How well do first-principles methods describe C8H7Br3N2O3 (P-1)?

Volume. Calculations give 12.84 Å³/atom with r2SCAN+rVV10. In the lab it is 13.27 Å³/atom (273 K, diffraction).